Computed values

crystal; space group; case; functional; remark; calculated band gap [eV]; experiment
CdMnTe2; R3m; (11-20) surface, 6.9 Å film; vdW-DF2; not the ground state; 0.15; bulk CdMnTe2 (alloy, F-43m): band gap 2.1 eV (293 K, optical absorption edge)
CdZnSe2; P3m1; -; GLLB-SC; -; 1.61; CdZnSe2 (alloy, F-43m): band gap 2.1 eV (experimental value quoted from Adachi's 2009 compilation)
Cu3TaSe3S; R3m; -; rSCAN; -; 1.80; -
HfTi3O8; I-42m; -; PBE0; -; 4.73; -
MoOS(110) surface; F-43m; 5.9 Å film; DFT-HSE06; -; 0.00; -
monoclinic gallia(100) surface; -; 11.9 Å film; HSE06@PBE; -; 3.99; bulk Ga2O3 (β, C2/m): optical gap 4.7 eV (single crystal, (100) face, UV transmission)
zincblende Si0.5Ge0.5(110) surface; -; 4.0 Å film, hydrogen-capped; DFT-r2SCAN; -; 2.42; Si0.5Ge0.5 (alloy, amorphous): optical gap 1.45 eV (film, hydrogenated a-Si,Ge:H, about 50 at.% Ge, glow discharge, Tauc plot)
KF; Fm-3m; (110) surface, 9.4 Å film; r²SCAN+D3(BJ)-ATM; -; 5.48; bulk KF (rock-salt, Fm-3m): band gap 11.0 eV (approximate)
diamond cubic elemental silicon(001) surface; -; 8.2 Å film, hydrogen-capped; HSE06@PBE; -; 2.14; bulk Si (cubic, Fd-3m): band gap 1.12 eV (298 K)
Tl3AsSeS2; Cm; -; PBE0; -; 2.13; -
ilmenite-type zinc tin trioxide(0001) surface; R-3; 14.0 Å film; PBE+D3; -; 1.98; bulk ZnSnO3 (R-3): band gap 3.7 eV (powder, optical absorption)
aluminium monoxycarbide; P-6m2; -; HSEsol; -; 2.87; -
ordered Sn0.5Si0.5O2(100) surface; P-42_1m; 4.4 Å film; HSE06@PBE; -; 4.61; -
FeIn2O4; Fd-3m; -; DFT-PBEsol; -; 0.00; -
Ta3MoW2N6; P3; -; rVV10; -; 0.00; -
ScCuS2; P3m1; (11-20) surface, 7.4 Å film; HSEsol; -; 2.45; bulk ScCuS2 (P3m1): band gap 2.05 eV (powder, diffuse reflection spectroscopy)
barium selenite(100) surface; P2_1/m; 8.9 Å film; PBE0@PBE; -; 5.89; -
WRuN(100) surface; P4/nmm; 5.6 Å film; DFT-PBEsol; -; 0.00; -
Sn4S5Se3; -; sheet; WC; -; 0.90; -
SnGeS4; I41/a; sheet, 3 layers; HSE06@PBE; -; 2.17; -
SrCaPBr; P4/mmm; -; DFT-r2SCAN; doubtful: the gap is so narrow that the bands may be crossed or inverted; 0.11; -
Ni2Cu(100) surface; I4/mmm; 3.7 Å film; DFT-PBEsol; -; 0.00; -
Ga4Al2SbPAs4; C2; -; HSE06@PBE; -; 1.31; -
ReMoW2S8; -; sheet; DFT-PBEsol; -; 0.00; -
WAs; P63mc; (10-10) surface, 5.2 Å film; r²SCAN+rVV10; -; 0.00; -
Ba2Se3S; P1; -; DFT-HSE06; -; 1.58; -
aluminium; -; (0001)-oriented film, about 12 Å thick, with In for the outermost Al; DFT (LDA); -; 0.00; -
Ga2AlAs2Sb; P3m1; -; DFT-HSE06; -; 0.69; -
ordered Mg0.5Zn0.5O(11-20) surface; R3m; 8.2 Å film; DFT-PBE; -; 1.92; Mg0.5Zn0.5O (alloy): band gap 4.5 eV (film, metastable solid solution)
ordered In0.5Ga0.5N(11-20) surface; P3m1; 10.1 Å film; HSE06@PBE; -; 1.65; In0.5Ga0.5N (alloy, wurtzite, P63mc): band gap 1.75 eV (film, 295 K, optical absorption)
mercury(II) sulfate; Pmn2_1; -; HSEsol; -; 3.14; band gap 4.13 eV (298 K, UV-Vis-NIR transmittance)
K2TaBiO6; Fm-3m; -; revPBE; -; 0.33; -